Calculated properties

- CaGe2N2Sr (No. 99), (1,1) superlattice: vdW-DF3-opt1 density of states within about 0.4 eV of the Fermi level 0.181 states/eV per atom
- 1T-platinum(IV) selenide (No. 164): optB88-vdW bulk modulus 41 GPa
- PdPtSi (P4/mmm), 2 + 2 superlattice: WC formation energy -0.64 eV per atom
- IrRhV2 (No. 65), (2,2) superlattice: MS1 (remark: doubtful: it includes the strain energy of another functional's geometry) formation energy -0.55 eV per atom
- AuCoCuSn (No. 47): OFR2 (remark: doubtful: it includes the strain energy of another functional's geometry) formation energy 0.09 eV per atom
- N4NbSc2Ta (No. 160), (2,2) superlattice: PBEsol volume 10.7 Å³ per atom
- LaRhPdBiAs (P4/nmm): vdW-DF-C09 (remark: doubtful: it includes the strain energy of another functional's geometry) formation energy -0.77 eV per atom
- Ni2TiZr (No. 2), (4,4) superlattice: EAM (force field) (remark: doubtful: it relaxed to a cell whose proportions differ from the given one's by over 8%) volume 15.1 Å³ per atom
- AgMoNb2Ru4 (No. 123): MS-PBEl formation energy -0.01 eV per atom
- Br4Cl2KNaNb (No. 8), (1,1) superlattice: r2SCAN density of states within about 0.4 eV of the Fermi level 0.787 states/eV per atom
- Ni3Pt (No. 194): PBEsol density of states within about 0.4 eV of the Fermi level 1.629 states/eV per atom, spin polarisation near the Fermi level -56.36 %, largest spin moment on one atom 0.674 μB
- CuGa2Hf4Zn (No. 166): PBEsol calculated band gap 0.00 eV
- AlB2-type CrB2 (P6/mmm): LDA+SOC density of states within about 0.4 eV of the Fermi level 0.913 states/eV per atom, largest spin moment on one atom 0.000 μB; vs lab value: ordered moment 0.5 μB (for Cr, in a cycloidal order, by neutron scattering, on a very thin sample)
- Ag2SSiTe2 (No. 36): HSE06 density 5.423 g/cm³, mean distance to the nearest neighbour 2.427 Å, lattice constant a 13.24 Å, lattice constant b 7.422 Å, lattice constant c 6.621 Å, mean distance from Si to its 4 nearest neighbours 2.356 Å
- ReTe2 (rhenium ditelluride) (No. 194): TASK density of states within about 0.4 eV of the Fermi level 0.588 states/eV per atom
- Al2HfNi2Pd2Ti (No. 31), (2,2) superlattice: r2SCAN density of states within about 0.4 eV of the Fermi level 0.638 states/eV per atom
- CuPtCo2O4 (P2/m), 1 + 1 superlattice: vdW-DF3-opt2 calculated band gap 0.00 eV
- Zr3GaC (Cmcm): PBEsol density of states within about 0.4 eV of the Fermi level 0.686 states/eV per atom
- CoPtRhW (No. 28), (2,2) superlattice: optPBE-vdW calculated band gap 0.00 eV
- FeRhTi2 (No. 225): WC volume 13.7 Å³ per atom
- AlAuCuSc4Zn (No. 156), (3,3) superlattice: r2SCAN+SOC (remark: doubtful: it includes the strain energy of another functional's geometry) formation energy -0.51 eV per atom
- NiTi2 (No. 139): PBEsol volume 14.1 Å³ per atom; vs lab value: NiTi2 (Fd-3m): volume 14.94 Å³/atom (diffraction)
- CuNi (P-3m1), 2 + 2 superlattice: PBEsol density 9.368 g/cm³, mean distance to the nearest neighbour 2.459 Å, lattice constant a 2.474 Å, lattice constant c 8.179 Å, mean distance from Ni to its 12 nearest neighbours 2.472 Å, mean distance from Cu to its 12 nearest neighbours 2.495 Å
- chalcopyrite cadmium silicon diarsenide (No. 122): vdW-DF-C09 (remark: doubtful: it includes the strain energy of another functional's geometry) formation energy -0.07 eV per atom; vs lab value: formation enthalpy -74.5 kJ/mol